| compound | symmetry | case | functional | remark | result | observed |
|---|---|---|---|---|---|---|
| wurtzite BeO | P63mc | -1.5% biaxial strain in the (0001) plane | PBEsol on HSE06 bands + spin-orbit coupling | - | directionally averaged electron mobility at 300 K 433.6 cm2/V·s; electron mobility at 300 K averaged over directions in the strained plane 422.3 cm2/V·s; cross-plane electron mobility (normal to the strained plane, 300 K) 456.2 cm2/V·s | - |
| greenockite (CdS) | - | at 1.5 GPa | PBEsol | - | C13 53.05 GPa; C33 101.1 GPa; C44 13.98 GPa; ν_VRH 0.391; polycrystalline longitudinal sound velocity 4.265 km/s; transverse acoustic velocity vT in polycrystalline form 1.806 km/s | CdS (P63mc) at ambient pressure: C13 = 46.2 GPa (single crystal, 298 K), Poisson's ratio = 0.364 (isotropic average of measured elastic constants), longitudinal speed of sound = 4.25 km/s (single crystal, low temperature, resonant Brillouin scattering); CdS (hexagonal, P63mc) at ambient pressure: C44 = 14.9 GPa (single crystal, 298 K); CdS (hexagonal, point group 6mm, P63mc) at ambient pressure: transverse speed of sound = 1800 m/s (single crystal, shear mode); CdS (wurtzite, P63mc) at ambient pressure: C33 = 93.8 GPa (300 K) |
| half-Heusler ZrPdSn | - | - | LDA | - | mean atomic volume 20 Å^3/atom | volume = 21.05 Å³/atom (diffraction) |
| rhombohedral GeTe | - | at 1 GPa | r²SCAN | - | mean atomic volume 27 Å^3/atom | GeTe (Fm-3m) at ambient pressure: volume = 27.27 Å³/atom (diffraction) |
| ScTi2B6 | R-3m | - | PET-OMAD-S (machine-learned potential) | - | mean atomic volume 9 Å^3/atom | - |
| WSeTe | #160 | - | PBE+D3(BJ) | - | lowest ω_opt(Γ) (< 0 if imaginary) 140.8 cm⁻¹; average κL at 300 K 21.24 W/m-K; phonon thermal conductivity perpendicular to the c-axis at 300 K 29.99 W/m-K; lattice thermal conductivity parallel to c (300 K) 3.751 W/m-K; direction-averaged lattice contribution to the thermal conductivity at 300 K with every element isotopically pure 22.16 W/m-K | - |
| BN | Fmm2 | +1% biaxial strain in the (010) plane | rev-vdW-DF2 | - | maximum first-shell N–neighbour separation r_max 1.465 Å; out-of-plane strain normal to (010) 0.073 % | - |
| AlZrC2 | R-3m | - | PBEsol | - | mean atomic volume 11 Å^3/atom | - |
| YNi2P2 | #139 | - | LAK | doubtful: it includes the strain energy of another functional's geometry | heat of formation -1.0 eV atom⁻¹ | - |
| Ag2AlInTe4 | #82 | - | LDA | - | electron effective mass 0.06 mₑ | - |
| cubic perovskite CsHgF3 | - | at 10 GPa | r²SCAN | doubtful | harmonic average of the effective mass of holes over crystal directions 0.784 mₑ | - |
| B2 TiRu | - | - | PBEsol | - | density of states within about 0.4 eV of the Fermi energy 0.297 states/eV per atom; Voigt–Reuss–Hill shear modulus 117.8 GPa; modulus of elasticity (Hill average) 302.6 GPa; C11 452.6 GPa; C12 124.8 GPa; C44 94.22 GPa | - |
| D022 NbAl3 | - | - | PBEsol | - | C33 284.7 GPa; C44 110.0 GPa; ν_VRH 0.176; polycrystalline longitudinal sound velocity 7.812 km/s; transverse acoustic velocity vT in polycrystalline form 4.899 km/s; Debye temperature derived from elastic moduli 642.0 K | - |
| zinc-blende CdSe | #216 | - | r²SCANh | - | calculated bandgap energy 1.6 eV | band gap = 1.7 eV (sphalerite, 300 K, direct) |
| Mg2SiO4 | #227 | at 5 GPa | PET-MAD-S 1.6 (machine-learned potential) | - | average κL at 300 K 41.00 W/m-K; direction-averaged lattice contribution to the thermal conductivity at 300 K with every element isotopically pure 42.46 W/m-K | Mg2SiO4 (forsterite, Pnma) at ambient pressure: thermal conductivity = 4.8 W/(m K) (298 K, average of literature measurements, mostly 20-35 C) |
| delafossite CuScO2 | R-3m | - | PET-OMat-S (machine-learned potential) | - | average κL at 300 K 22.90 W/m-K; phonon thermal conductivity perpendicular to the c-axis at 300 K 15.82 W/m-K; lattice thermal conductivity parallel to c (300 K) 37.06 W/m-K; direction-averaged lattice contribution to the thermal conductivity at 300 K with every element isotopically pure 23.53 W/m-K | - |
| B2 KCl | #221 | - | PBE | - | εs 10 | KCl (Fm-3m): static permittivity = 4.64 |
| wurtzite GaN | P63mc | -3% uniaxial strain along [0001] | r²SCANh | - | calculated smallest direct gap 3.141 eV | unstrained GaN (wurtzite, P63mc): band gap = 3.44 eV (300 K) |
| La2Bi | I4/mmm | - | PET-OMAD-S (machine-learned potential) | - | C44 0.85 GPa; ν_VRH 0.398; polycrystalline longitudinal sound velocity 2.693 km/s; transverse acoustic velocity vT in polycrystalline form 1.106 km/s; Debye temperature derived from elastic moduli 116.2 K | - |
| tetragonal YPO4 | - | - | HSE06 | - | calculated bandgap energy 8.0 eV | band gap = 8.1 eV |
| NaInO2 | #166 | - | PET-OMat-S (machine-learned potential) | - | mean atomic volume 13 Å^3/atom | - |
| YSc2GaN4 | #65 | - | PBEsol | - | mean atomic volume 12 Å^3/atom | - |
| TaWVRu | #216 | - | MACE-MPA-0 (machine-learned potential) | - | K0 291 GPa | - |
| BeZnSe2 | #156 | - | HSE03 | - | calculated bandgap energy 3.3 eV | - |
| Rb3W | Fm-3m | - | PET-OMAD-S (machine-learned potential) | - | heat of formation 2.1 eV atom⁻¹ | - |
| ScInAlN3 | #156 | - | LDA | - | calculated bandgap energy 1.6 eV | - |
| Li2CN2 | #139 | +1% uniaxial strain along [001] | PBEsol | - | mean atomic volume 12 Å^3/atom | unstrained Li2CN2 (I4/mmm): volume = 11.78 Å³/atom (diffraction) |
| GaAlN2 | #160 | - | PBEsol | - | C13 85.63 GPa; C33 412.5 GPa; C44 95.02 GPa; ν_VRH 0.261; Vickers hardness predicted by an empirical model 16.79 GPa; polycrystalline longitudinal sound velocity 8.523 km/s | - |
| ScGaN2 | #166 | - | PBEsol | - | electron effective mass 0.49 mₑ | - |
| Cd3S2Se | #119 | - | PBEsol | - | electron effective mass 0.09 mₑ | - |
| CsAuBr3 | #139 | on the lattice of CsAuI3 | PBEsol | - | electron effective mass 0.42 mₑ | - |
| GaBP2 | #115 | -1% biaxial strain in the (001) plane | B3PW91 | - | calculated smallest direct gap 1.951 eV | - |